Simulation summary

In2YAlN4 (I-4) by DFT (PBEsol) → mean atomic volume 14.6 Å^3/atom
Zr6Al2CO (C2/m) by DFT-LDA → electronic density of states near the Fermi level (within about 0.2 eV) 0.641 states/eV per atom
SnReO5 (I4mm), under 1.5 GPa pressure by r2SCAN meta-GGA → electronic DOS g(E_F) 0.348 states/eV per atom
BaZnSbF (P4/nmm) by DFT (PBE) → mean atomic volume 24.7 Å^3/atom; vs observed: volume 24.08 Å³/atom (293 K, diffraction)
ordered W0.5Mo0.5Se2 (Pmma) by HSE06@PBE → computed E_gap 1.20 eV; vs observed: W0.5Mo0.5Se2 (monolayer, P63/mmc): optical gap 1.65 eV (monolayer, 12 K, photoluminescence)
germanium dioxide (GeO2) (Cc) by MACE-MPA-0 (machine-learned potential) → mean atomic volume 17.2 Å^3/atom; vs observed: GeO2 (P42/mnm): volume 9.26 Å³/atom (diffraction)
BAlAsBi (P3m1), using the BAlAsSb cell parameters by DFT (PBE) → frequency of the lowest Γ-point optical mode (negative values denote imaginary frequencies) 54.35 cm⁻¹
FeNiB (Amm2), +1% uniaxial strain along [001] by DFT (PBE) → mean atomic volume 8.9 Å^3/atom
ordered W0.25Mo0.75S2 (Pmm2), +1.2% isotropic strain within the (010) plane by optB88-vdW (remark: doubtful) → electron band mass 0.75 m_0
Hf3Zr2C4N (Cm), -3% isotropic strain within the (100) plane by PET-OMat-S (machine-learned potential) → energy difference ΔE with respect to the unstrained lattice 37.72 meV per atom, avg. in-plane stress (+ = tension) -16.89 GPa
FeVSi2 (P21) by DFT (PBEsol) → mean atomic volume 11.8 Å^3/atom
RuPdZn2 (Pmm2), -0.5% biaxial strain in the (010) plane by DFT-LDA → a-axis length 2.641 angstrom, cell length b 4.156 angstrom, lattice parameter c 4.844 angstrom, density 10.57 g cm⁻³, ⟨d_NN⟩ 2.596 angstrom, shortest center-to-vertex distance in the Pd coordination polyhedron 2.607 angstrom